Calculated properties

1. In₃Al₂AsSb₄ (#5), (100) facet, 19.8 Å thick film: HISS theoretical min. direct gap 1.494 eV
2. SrAgBi (#186), (112̄0) facet, 7.3 Å thick film: HISS theoretical min. direct gap 0.470 eV
3. Li₃ClI₂ (#44), (100) facet, 6.4 Å thick film: HSE12s theoretical min. direct gap 5.437 eV
4. Cs₂NiPo₂ (#71), (010) facet, 8.4 Å thick film: vdW-DF-C09 theoretical min. direct gap 0.439 eV
5. CaGe₂P₂ (#166), atomically thin sheet, number of layers: 1: hybrid DFT (HSE06) theoretical min. direct gap 2.261 eV
6. BaLaS₂F (#129), (100) facet, 8.3 Å thick film: HSEsol theoretical min. direct gap 2.326 eV
7. Cd₂Zn₂Se₃Te (#160), (112̄0) facet, 4.2 Å thick film: hybrid DFT (HSE06) theoretical min. direct gap 2.905 eV
8. NaCN₄H₃O (#51), atomically thin sheet, number of layers: 1: MS1 theoretical min. direct gap 5.229 eV
9. AlSiCN (#156), (112̄0) facet, 10.8 Å thick film: hybrid DFT (HSE06) theoretical min. direct gap 3.161 eV
10. MgMoO₄ (#15), atomically thin sheet, 2 ML: DFT (LDA) theoretical min. direct gap 3.151 eV [experimental value: bulk MgMoO4 (C2/m): band gap = 4.97 eV (single crystal, optical absorption edge)]
11. ordered ZrSe₁.₅Te₀.₅ (#8): DFT (r2SCAN) (remark: doubtful: the gap is so narrow that the bands may be crossed or inverted) theoretical min. direct gap 0.221 eV
12. Sb₂S₃ (#11): HSE06+D3(BJ) theoretical min. direct gap 1.514 eV, hole eff. mass (directional harmonic avg.) 0.249 m0 [experimental value: Sb2S3 (Pnma): smallest direct gap = 1.72 eV (single crystal, optical absorption)]